First-principles data

Within MACE-MPA-0 (machine-learned potential), In3GaO6 [#146] is found to have an E_f of -1.77 eV per atom.

Within r²SCAN, ZrWO5 [#107] (remark: doubtful) is found to have a directionally averaged hole effective mass (harmonic mean) of 1.586 m_e.

Within GGA-PBE, NaLiTaNbO6 [#146] (remark: doubtful) is found to have a directionally averaged hole effective mass (harmonic mean) of 3.073 m_e.

alpha-CoSO4 (at 3 GPa) was studied in GGA-PBE, where its max. atomic spin moment ms equals 2.487 μ_B. Measurements on CoSO4 (α, Cmcm) at ambient pressure find an ordered moment of 3.3 μB (for Co, 4.2 K).

Within GGA-PBE, a nanosheet of PtTe2 is found to have a VBM depth below vacuum of 4.78 eV.

Within PET-MAD-S 1.6 (machine-learned potential), Ge9Si [R3m] (+3% biaxial strain in the (10-10) plane) is found to have a volume per atom of 23.6 Å3/atom.

SnGe6C [#156] was studied in GFN1-xTB (tight binding), where its volume per atom equals 21.8 Å3/atom.

A nanosheet of Sc2Ge2Se5 (+1% biaxial strain in its plane) was studied in HSE06, where its calculated band gap equals 1.18 eV.

Sr2RuTiO6 [#123] was studied in GGA-PBE, where its volume per atom equals 12.3 Å3/atom.

Within r²SCAN, AuAlSSe [#9] (on the lattice of AgAlSSe) is found to have a me* of 0.41 m_e.

NaAlHf2O6 [#123] was studied in MACE-MPA-0 (machine-learned potential), where its lowest optical-branch frequency at the BZ center (negative for an imaginary mode) equals -325.9 cm^-1.

TiMoN [#109] (+1.2% uniaxial strain along [100]) was studied in SCAN, where its calculated band gap equals 0.00 eV.

Within GGA-PBE, AgCuAl2S4 [I-4] is found to have a me* of 0.21 m_e.

Sc2Ti2O7 [#12] (+0.75% uniaxial strain along [100]) was studied in r²SCAN (remark: doubtful), where its directionally averaged hole effective mass (harmonic mean) equals 1.416 m_e.

SnGeS2 [#31] (+3% shear strain between [001] and [010]) was studied in rev-vdW-DF2 (remark: doubtful: the k-points may have missed a band edge, or a crossing of bands), where its me* equals 0.25 m_e.

rocksalt AgCl [#225] (+3% biaxial strain in the (110) plane) was studied in GFN1-xTB (tight binding), where its energy difference ΔE with respect to the unstrained lattice equals 5.537 meV/atom and its mean biaxial stress (tension positive) equals 1.338 GPa.

Within PBE+D3(BJ), InGa3Se2S2 [#156] (+2% uniaxial strain along [11-20], other dimensions held) is found to have a directionally averaged hole effective mass (harmonic mean) of 0.275 m_e, an energy difference ΔE with respect to the unstrained lattice of 2.413 meV/atom and a tension-positive uniaxial stress of 1.686 GPa.

B20 PtAl [#198] (at 12 GPa) was studied in vdW-DF-C09 (remark: doubtful), where its D(E) averaged from about 0.2 eV below to about 0.2 eV above EF equals 0.156 states/eV per atom.

A nanosheet of WNbS3Se (+1.5% uniaxial strain in its plane, at right angles to a shortest lattice vector, other dimensions held) was studied in GGA-PBE (remark: doubtful), where its WF equals 5.84 eV.

Within r²SCAN+D3(BJ)-ATM, Cu2S [#96] (-0.5% uniaxial strain along [110]) is found to have an energy difference ΔE with respect to the unstrained lattice of 0.087 meV/atom and a tension-positive uniaxial stress of -0.380 GPa.

Within SevenNet-l3i5 (machine-learned potential), zincblende SiGe is found to have a G_VRH of 39.86 GPa, a VRH Young's modulus of 102.4 GPa, an elastic tensor component C11 of 122.7 GPa, an elastic tensor component C12 of 57.26 GPa and an elastic tensor component C44 of 45.48 GPa.

Cd2Hg3S3Se2 [R3m] was studied in MACE-MPA-0 (machine-learned potential), where its lowest optical-branch frequency at the BZ center (negative for an imaginary mode) equals 18.15 cm^-1.

C40 VSi2 (+3% biaxial strain in the (0001) plane) was studied in GGA-PBEsol, where its perpendicular strain ε⊥ along the (0001) normal equals -0.920 %.

SiC [#25] was studied in r²SCAN, where its E_f equals 0.49 eV per atom. Experiment gives SiC (phase not stated) a formation enthalpy of -65.3 kJ/mol (298 K).

BaSrTi2O6 [#123] was studied in PBEsol+U, where its calculated Eg (direct) equals 2.343 eV. As measured, BaSrTi2O6 (alloy, Pm-3m) has a smallest direct gap of 3.96 eV (film, optical transmittance).

TaTi3Si4 [#6] was studied in GGA-PBEsol, where its volume per atom equals 14.6 Å3/atom.

Within r²SCAN+rVV10, Cu4Zn4AsP3 [#215] (-1.5% biaxial strain in the (001) plane) is found to have a D(E) averaged from about 0.4 eV below to about 0.4 eV above EF of 0.057 states/eV per atom and a mean biaxial stress (tension positive) of -1.696 GPa.

ZrO2 [#137] (+3.6% uniaxial strain along [110]) was studied in GGA-PBEsol, where its average transverse strain equals -0.625 %.

MgZnO2 [#156] was studied in vdW-DF-C09, where its calculated Eg (direct) equals 1.835 eV. When MgZnO2 (alloy, P63mc) is measured, the band gap is 4.5 eV (film).

TiMoSi4 [#38] (+3% biaxial strain in the (001) plane) was studied in GGA-PBE, where its volume per atom equals 14.5 Å3/atom.

Within GGA-PBE, SiO2 [#33] (-3% biaxial strain in the (001) plane) is found to have a me* of 0.54 m_e. In the lab, SiO2 (amorphous) shows an electron mass of 0.5 m_e (film, tunnelling effective mass, thermally grown thin oxide, Fowler-Nordheim tunnelling).

PtHgIn [#156] (P3m1 order with 67% unlike pairs) was studied in r²SCAN, where its volume per atom equals 22.2 Å3/atom.